Calculated properties

Within rigid-ion Morse (force field), Ge3SiO8 (space group P2) (+4.5% uniaxial strain along [100]) is found to have an atomic volume of 9 Å3/atom.
SnSi3C4 (space group P-43m) (-1.6% strain applied along the [111] axis) was studied in PBE, where its atomic volume equals 12 Å3/atom.
Fe2Ni (space group P-3m1) was studied in WC, where its atomic volume equals 11 Å3/atom.
Ga2AlN3 (space group I-4m2) was studied in PBEsol, where its atomic volume equals 11 Å3/atom.
ZrNi2 (space group Fd-3m) (at 6 gigapascals) was studied in EAM (force field), where its atomic volume equals 13 Å3/atom. In experiments on ZrNi2 (Fd-3m) at ambient pressure, the volume is 13.78 Å³/atom (diffraction).
Within MACE-MPA-0 (machine-learned potential), TiGaP (space group P-62m) is found to have an atomic volume of 15 Å3/atom.
Within SevenNet-0 (machine-learned potential), Na2Sn2O3 (space group R-3m) is found to have an atomic volume of 19 Å3/atom.
Within EAM (force field), CoAgCu2 (space group P4/mmm) (at 7.5 gigapascals) is found to have an atomic volume of 13 Å3/atom.
SnGe7Si4 (space group P3m1) ((0001) biaxial strain, ε = +2%) was studied in LDA, where its atomic volume equals 23 Å3/atom.
Within PBE, CoNiCu2 (space group Pmm2) is found to have an atomic volume of 11 Å3/atom.
Within PET-OMat-S (machine-learned potential), BaSi2 (space group P6/mmm) is found to have an atomic volume of 25 Å3/atom. In the lab, it shows a volume of 26.87 Å³/atom (diffraction).
alpha-Zr ((0001) biaxial strain, ε = -1.2%) was studied in r2SCAN, where its atomic volume equals 23 Å3/atom. In the lab, unstrained Zr (P63/mmc) shows a volume of 23.28 Å³/atom (diffraction).